Formula  Space group  System  Theory  Remark  Result
tetragonal BaSc₄RuIr₃  P4/nmm, #129  -  r²SCAN  -  theoretical density 8.97 g/cm^3; crystal binding energy relative to isolated atoms 5.93 eV per atom; electronic DOS g(E_F) 0.397 per eV per atom
hexagonal Cr₂V₄N₇ (0001) surface  P6̄m2, #187  -  r²SCAN  -  work function 7.12 eV
monoclinic YAuTe₂  Cm, #8  -  r2SCAN+rVV10  -  calculated direct band gap 0.49 eV
Mg2CdBeS4  Pmn21  (120) surface  r2SCAN+rVV10  -  surface energy σ 0.65 J/m^2
scheelite-type CaMoO4  I41/a  -  HSE06  -  magnetic moment 0.00 μ_B/atom
monoclinic TeSO₆  C2/m, #12  -  r2SCAN+D4  -  theoretical density 4.18 g/cm^3; decomposition energy (negative if stable) 46 meV atom⁻¹
MnAl30GeO48  P1  -  PBE0  -  volume 8.4 Å^3/atom
K2NiF4-type Ca₂GeO₄ (112) surface  -  -  r²SCAN  -  surface energy σ 1.22 J/m^2
triclinic Mg₃W₄O₁₆  P1̄, #2  -  r2SCAN+U  -  calculated bandgap 0.85 eV
orthorhombic Sr₃SnO₅ (011) surface  Imma, #74  -  r²SCAN  -  surface energy σ 1.07 J/m^2
beta-TeO₃ (011̄2) surface  -  -  r²SCAN  -  surface energy σ 1.36 J/m^2
IrIn2  Fddd  (011) surface, slab: large  r²SCAN  -  r²SCAN ΔE_ads(H) -0.71 eV; r²SCAN ΔE_ads(S) -0.87 eV; E_ads(H) − E_ads(S) (r2SCAN) 0.16 eV
TlSe-type InGaSe₂  -  -  r2SCAN+rVV10  -  volume 25.3 Å^3/atom
hexagonal Ti₂Ta₃W₂N₈  P6₃/mmc, #194  -  r²SCAN  the magnetic order is undecided  largest atomic magnetic moment 0.40 μ_B; magnetization 0.00 T; magnitude of the spin polarization at the Fermi level 0.00 %; energy of the lowest non-ferromagnetic order relative to the ferromagnetic state 0.0 meV per magnetic atom
monoclinic LaReO₄(CO₃)  P2₁, #4  -  r2SCAN+rVV10  -  magnetic moment 0.00 μ_B/atom
orthorhombic NiTlBi₂ (001) surface  Pnma, #62  spin-restricted  r²SCAN  -  work function 3.87 eV
ilmenite-type CaSnO₃  -  -  a hybrid's calculation of manganese's light (HSE06 ΔSCF on r2SCAN+U's structure, scaled to measurement)  -  emission energy E_em of Mn²⁺ 2.25 eV
rhombohedral Mg₃VS₄  R3̄m, #166  -  r2SCAN+rVV10  -  largest atomic magnetic moment 2.31 μ_B; magnetization 0.00 T; energy of the lowest non-ferromagnetic order relative to the ferromagnetic state -280 meV per magnetic atom
monoclinic Li₉W₁₁N₂₀  C2/m, #12  -  r²SCAN  -  theoretical density 10.38 g/cm^3; decomposition energy (negative if stable) 16 meV atom⁻¹; crystal binding energy relative to isolated atoms 5.73 eV per atom; electronic DOS g(E_F) 0.24 per eV per atom
CaIn2O4  P4122  (001) surface  r²SCAN  -  surface energy σ 1.17 J/m^2
cubic LuIn₃O₆  Ia3̄, #206  -  r²SCAN  -  heat of formation -2.32 eV per atom
Ni4GaGe  Pmn21  -  r²SCAN  -  volume 11.4 Å^3/atom
ZnSiN2  Pmc21  -  HSE06  without LO-TO splitting  maximum zone-center phonon frequency (no LO-TO splitting) 941 cm⁻¹
orthorhombic Nb₄PtZn₂ (112) surface  Cmmm, #65  -  r²SCAN  -  surface energy σ 2.31 J/m^2